r²SCAN run on Sr7Ca4W2Re2O24 (I41/a) finished: V/N = 14 Å³/atom
r2SCAN+rVV10 run on Ga2OSe2 (Cmc21) finished: V/N = 21 Å³/atom
r2SCAN+U run on tetragonal PbVO3 (P4mm) finished: V/N = 14 Å³/atom; vs experimental value: volume = 13.53 Å³/atom (300 K, diffraction)
PBE0 run on orthorhombic Sc4Ga2O9 (Cmc21) finished: V/N = 11 Å³/atom
r²SCAN run on corundum-type indium oxide (R-3c) finished: V/N = 13 Å³/atom; vs experimental value: volume = 12.61 Å³/atom (diffraction)
r2SCAN+U+rVV10 run on rhombohedral SrNiO3 (strontium nickelate) (R32) finished: V/N = 11 Å³/atom
r²SCAN run on trigonal Al2Ta6O11 (P-3m1) finished: V/N = 12 Å³/atom
HSEsol run on orthorhombic CuAsTeSe (Pnma) finished: V/N = 24 Å³/atom
r²SCAN run on monoclinic CdZn2O3 (Cc) finished: V/N = 13 Å³/atom
r²SCAN run on tetragonal Sc2AuZn (P4/mmm) finished: V/N = 19 Å³/atom
r²SCAN run on orthorhombic Y2BeO4 (Pnma) finished: V/N = 13 Å³/atom; vs experimental value: volume = 12.98 Å³/atom (diffraction)
PBEsol run on tetragonal Cd4InO5 (I4/m) finished: V/N = 13 Å³/atom
r²SCAN run on tetragonal Al20Si4P15 (I-4m2) finished: V/N = 21 Å³/atom
r²SCAN run on rhombohedral MgSc6SiO12 (R-3) finished: V/N = 11 Å³/atom
r²SCAN run on cubic Fe5O8 (P4332) finished: V/N = 11 Å³/atom
r2SCAN+U run on orthorhombic K3NiO4 (Fmm2) finished: V/N = 17 Å³/atom
r²SCAN run on kesterite-type Cu2ZnSiTe4 finished: V/N = 27 Å³/atom
optB86b-vdW run on hexagonal ThCl2 (thorium dichloride) (P63/mmc) finished: V/N = 27 Å³/atom
r²SCAN run on tetragonal LaAg4Cd7 (I-4) finished: V/N = 21 Å³/atom
r²SCAN run on tetragonal LiTiAl2 (I4/mmm) finished: V/N = 16 Å³/atom
r2SCAN+U run on rhombohedral La3MoO6 (R-3) finished: V/N = 17 Å³/atom
r2SCAN+U run on Ba7Ca2Mn5O20 (R-3m) finished: V/N = 14 Å³/atom
r²SCAN run on hexagonal AlC6As (P63mc) finished: V/N = 17 Å³/atom
r2SCAN+U run on Li2NiGe3O8 (P4332) finished: V/N = 10 Å³/atom; vs experimental value: volume = 9.84 Å³/atom (diffraction)
r²SCAN run on monoclinic Fe7Ni3 (C2/m) finished: V/N = 12 Å³/atom
r²SCAN run on tetragonal Y5Ru2Bi (I4/mcm) finished: V/N = 26 Å³/atom
HSE06+D3 run on trigonal ordered ZnTe0.8Se0.2 (P3m1) finished: V/N = 26 Å³/atom
r²SCAN run on monoclinic Fe2Co (C2/m) finished: V/N = 11 Å³/atom
r2SCAN+rVV10 run on orthorhombic Ta5Sn2Ge (Cmcm) finished: V/N = 18 Å³/atom
r²SCAN run on AlSi3O3N3 (Amm2) finished: V/N = 11 Å³/atom
SCAN run on rutile vanadium dioxide (P42/mnm) finished: V/N = 10 Å³/atom; vs experimental value: volume = 9.77 Å³/atom (diffraction)
r2SCAN+rVV10 run on orthorhombic Tl2S5 (thallium pentasulfide) (P212121) finished: V/N = 26 Å³/atom; vs experimental value: volume = 25.97 Å³/atom (diffraction)